Calculated properties

| Formula | Space group | Case | observed | Theory | Remark | Result |
|---|---|---|---|---|---|---|
| Mg2Cd3S5 | I-4m2 | (100) surface, 8.2 Å film | - | HSE06 | - | electron affinity 3.58 eV |
| Pd-Au-Cu-Sn compound PdAuCuSn2 | P3m1, trigonal | (11-20) surface, 6.6 Å thin film | - | MACE-MPA-0 (machine-learned potential) | - | surface energy 0.63 J/m² |
| CuGeNO (010) | Pmc21, orthorhombic | 13.5 Å thin film | - | PBEsol | - | theoretical band gap 0.61 eV |
| TaRh3 | P63/mmc | (0001) surface, 8.8 Å film | - | PET-MAD-S 1.6 (machine-learned potential) | - | surface energy 2.62 J/m² |
| lutetium disilicate | C2/m, monoclinic | chromium-for-silicon substitution (Cr_Si), 1 of 6 replaced | - | r²SCAN | - | net spin moment of the cell 2 μB |
| magnesium copper hafnium oxide MgCuHfO4 | Imma, orthorhombic | - | - | r²SCAN | - | net magnetic moment 0.14 μB per atom |
| Mg-Pd compound MgPd2 | Pnma, orthorhombic | (001) surface, 8.1 Å thin film | - | r2SCAN+SOC | - | density of states within about 0.2 eV of the Fermi level 0.474 states/eV per atom |
| Zr-Mo-Al compound ZrMoAl6 | P4/mmm, tetragonal | niobium-for-zirconium substitution (Nb_Zr), 1 of 4 replaced | - | HSE06 | - | density of states within about 0.4 eV of the Fermi level 0.202 states/eV per atom |
| MnFe3 | P63/mmc | (0001) surface, 3.9 Å film | - | HSE06 | doubtful: it includes the strain energy of another functional's geometry | surface energy 1.74 J/m² |
| Na2CdSTe | P3m1 | - | - | r2SCAN+SOC | doubtful: it includes the strain energy of another functional's geometry | formation energy -1.02 eV per atom |
| ordered GaTe0.375Se0.625 | Cm, monoclinic | neutral interstitial copper (Cu_i), vs. pure elements, 32 atoms/cell | - | SevenNet-l3i5+D3(BJ) (machine-learned potential) | - | formation energy 0.86 eV |
| Sr-Mg-Ag compound SrMgAg | Pnma, orthorhombic | - | - | PET-MAD-S 1.6 (machine-learned potential) | - | volume 27.8 Å³ per atom |
| Co3Cu2Al8 | Cmmm | - | - | PBEsol | - | lowest optical phonon at the zone centre (negative if imaginary) 107.4 cm⁻¹ |
| magnesium palladium telluride MgPd7Te2 | Fmmm, orthorhombic | iodine-for-tellurium substitution (I_Te), 1 of 6 replaced | - | PBEsol | - | density of states within about 0.4 eV of the Fermi level 0.467 states/eV per atom |
| B20 cobalt monosilicide | - | beryllium-for-silicon substitution (Be_Si), 12.5% Be-doped | - | r²SCAN | doubtful | lattice constant a 4.370 Å; mean distance from the doped site to its 13 nearest neighbours 2.499 Å; change in volume per atom -0.897 % |
| Cd7Se3Te4 | P1, triclinic | antimony-for-tellurium substitution (Sb_Te) (site 2 of 4), 1 of 8 replaced | - | optB88-vdW | doubtful: it includes the strain energy of another functional's geometry | substitution energy 1.46 eV |
| L10 CoPt | P4/mmm | - | ordered moment 1.7 μB (for Co, on a powder) | r²SCAN | - | density of states within about 0.4 eV of the Fermi level 0.831 states/eV per atom; spin polarisation near the Fermi level -64.52 %; largest spin moment on one atom 2.118 μB |
| WMo2S5Te | P3m1, trigonal | - | - | r²SCAN | - | theoretical gap between filled and empty levels 0.080 eV |
| Cs3SbTe3 | R3m, rhombohedral | - | - | WC | - | hole mass (harmonic mean over directions) 1.184 m_e |
| NaICl2 | R-3m, rhombohedral | neutral chlorine vacancy (V_Cl), vs. pure elements, 28 atoms/cell | - | WC | doubtful: it includes the strain energy of another functional's geometry | formation energy 1.59 eV |
| Ba2RuO2Se2 | C2/m, monoclinic | - | - | HSE12s | - | net magnetic moment 0.29 μB per atom |
| Zn6Cd2SeTe7 | Pmm2, orthorhombic | - | - | r²SCAN | - | density 5.604 g/cm³; mean distance to the nearest neighbour 2.638 Å; lattice constant a 4.364 Å; lattice constant b 8.748 Å; lattice constant c 12.34 Å; mean distance from Zn to its 4 nearest neighbours 2.646 Å |
| Sc-Pt-In compound ScPtIn2 | I4/mmm, tetragonal | (100) surface, 11.2 Å thin film | - | TM | doubtful: it includes the strain energy of another functional's geometry | surface energy 1.22 J/m² |
| niobium subcarbide | P-3m1, trigonal | aluminum-for-niobium substitution (Al_Nb), 1 of 18 replaced | - | r2SCAN+D3(BJ)-ATM | - | density of states within about 0.4 eV of the Fermi level 0.418 states/eV per atom |
| Cs4CrSe2S2 | C2, monoclinic | - | - | HSE06 | - | largest spin moment on one atom 2.332 μB; energy of mixing from Cs4CrSe4 and Cs4CrS4 in the I-42m structure 0.013 meV/atom |
| Rh2Ni3 | Immm | (001) surface, 19.2 Å film | - | WC | doubtful: it includes the strain energy of another functional's geometry | surface energy 2.73 J/m² |
| L12 NbRu3 | Pm-3m | Hf substituting for Nb, 1 in 8 | - | AM05 | doubtful: it includes the strain energy of another functional's geometry | substitution energy -0.29 eV |
| titanium tungsten nitride TiWN2 | P3m1, trigonal | neutral tungsten vacancy (V_W) (site 2 of 2), vs. pure elements, 32 atoms/cell | - | r²SCAN | - | formation energy 1.07 eV |
| silver gold mercury sulfide Ag3AuHg4S4 | P-1, triclinic | - | - | PBEsol | doubtful: it relaxed to a cell whose proportions differ from the given one's by over 8% | bulk modulus 32 GPa |
| Ta2AuAl | I4/mmm | (100) surface, 9.7 Å film | - | PBEsol | - | work function 4.31 eV |
| Ni-Ga-Al compound Ni6GaAl5 | Cmmm, orthorhombic | neutral antisite gallium on the nickel sublattice (Ga_Ni) (next to 6 Al and 2 Ga), vs. pure elements, 36 atoms/cell | - | r²SCAN | - | formation energy 1.81 eV |
| calcium tin phosphide Ca4SnP | P4/mmm, tetragonal | - | - | PET-OMat-S (machine-learned potential) | - | volume 31.2 Å³ per atom |